First-principles data

Crystal	Symmetry	Case	Functional	Remark	net spin moment [μ_B/atom]	measured
manganese aluminum	Pm-3m, no. 221	+1% biaxial strain in (110), no Poisson relaxation	DFT (LDA)	-	1.0	-
FeGeMnRh	F-43m, no. 216	-	mBEEF	-	1.0	-
plutonium monoantimonide	P4/mmm, no. 123	-	DFT-r2SCAN	doubtful: it relaxed to a cell whose proportions differ from the given one's by over 8%	2.8	PuSb (Fm-3m): saturation moment per atom 0.34 μB (single crystal, 5 K, SQUID magnetization)
Hf2MnS4	C2/m, no. 12	-	r2SCAN-L	-	0.6	-
FeGa5Os4	P4/mmm, no. 123	-1.6% biaxial strain parallel to (110)	DFT-PBEsol	-	0.1	-
CoFe3PdNi3	Imm2	-	rev-vdW-DF2	-	1.5	-
FeGaNi2	P4/mmm, no. 123	-	DFT-r2SCAN	-	1.0	FeGaNi2 (orthorhombic martensite): saturation moment per atom 0.792 μB (5 K)
Co4FeNi8	C2/m, no. 12	at 6 GPa	DFT-HSE06	-	1.3	-
MnSnPb	Ima2	-	DFT-PBEsol	-	0.8	-
neptunium tetrabromide	I41/amd, no. 141	-	PBEsol+U	-	0.6	-
In3Pu	P4/mmm, no. 123	+2.4% biaxial strain parallel to (001)	WC	not the ground state	0.0	-
diiron boride	I4/mcm, no. 140	-	r2SCAN+rVV10	-	1.5	saturation moment per atom 1.27 μB (CuAl2 type)
Ag2AsMn2S6	C2/m, no. 12	ferromagnetic order	DFT-PBEsol	-	0.3	-
Ni7Si	Fm-3m	-1.2% uniaxial strain along [111]	SOGGA	-	0.3	-
F4GeNi	C2/c, no. 15	at 3 GPa	optB86b-vdW	-	0.3	-
Mn2Ni3Pd3	Pmmm, no. 47	-	vdW-DF-cx	-	1.2	-